Task: estimate the a learned potential, Reuss's bound at 300 K, on a structure that the potential relaxed and DFT didn't result for PON [P41].
Answer: MLFF Reuss bound on the bulk modulus at T = 300 K 45.5 GPa
In the lab, PON (alloy, I-42d) shows a bulk modulus of 71 GPa (X-ray diffraction in a diamond anvil cell to 48 GPa).

Q: What does a learned potential, Reuss's bound at 300 K, on a structure that the potential relaxed and DFT didn't give for calciotantite (Ta4CaO11)?
A: The MLFF Reuss bound on the bulk modulus at T = 300 K is 189.2 GPa.

Task: estimate the a learned potential, Reuss's bound at 300 K, on a structure that the potential relaxed and DFT didn't result for cubic GaFe3Ti4 [No. 229].
Answer: MLFF Reuss bound on the bulk modulus at T = 300 K 143.5 GPa

Task: estimate the a learned potential, Reuss's bound at 300 K, on a structure that the potential relaxed and DFT didn't result for cubic Mg2LaLi [No. 216].
Answer: MLFF Reuss bound on the bulk modulus at T = 300 K 29.4 GPa

Task: estimate the a learned potential, Reuss's bound at 300 K, on a structure that the potential relaxed and DFT didn't result for Cu4Cd2Zn [R-3].
Answer: MLFF Reuss bound on the bulk modulus at T = 300 K 96.5 GPa

Task: estimate the a learned potential, Reuss's bound at 300 K, on a structure that the potential relaxed and DFT didn't result for Cs2SrNiF6 [Fm-3m].
Answer: MLFF Reuss bound on the bulk modulus at T = 300 K 59.9 GPa

Q: What does a learned potential, Reuss's bound at 300 K, on a structure that the potential relaxed and DFT didn't give for triclinic Sc2GeS5 [No. 2]?
A: The MLFF Reuss bound on the bulk modulus at T = 300 K is 61.6 GPa.

Q: What does a learned potential, Reuss's bound at 300 K, on a structure that the potential relaxed and DFT didn't give for cubic ZnPbCs2F6 [No. 225]?
A: The MLFF Reuss bound on the bulk modulus at T = 300 K is 59.6 GPa.

Q: What does a learned potential, Reuss's bound at 300 K, on a structure that the potential relaxed and DFT didn't give for TiNi8Ga3 [P2/m]?
A: The MLFF Reuss bound on the bulk modulus at T = 300 K is 170.3 GPa.

Q: What does a learned potential, Reuss's bound at 300 K, on a structure that the potential relaxed and DFT didn't give for tetragonal Mn2Cr3Li13Si10HF10 [No. 99]?
A: The MLFF Reuss bound on the bulk modulus at T = 300 K is 84.5 GPa.

Task: estimate the a learned potential, Reuss's bound at 300 K, on a structure that the potential relaxed and DFT didn't result for cubic Co2V3SiO [No. 227].
Answer: MLFF Reuss bound on the bulk modulus at T = 300 K 217.4 GPa

Task: estimate the a learned potential, Reuss's bound at 300 K, on a structure that the potential relaxed and DFT didn't result for cubic Tm6Ca2CP6 [No. 225].
Answer: MLFF Reuss bound on the bulk modulus at T = 300 K 77.1 GPa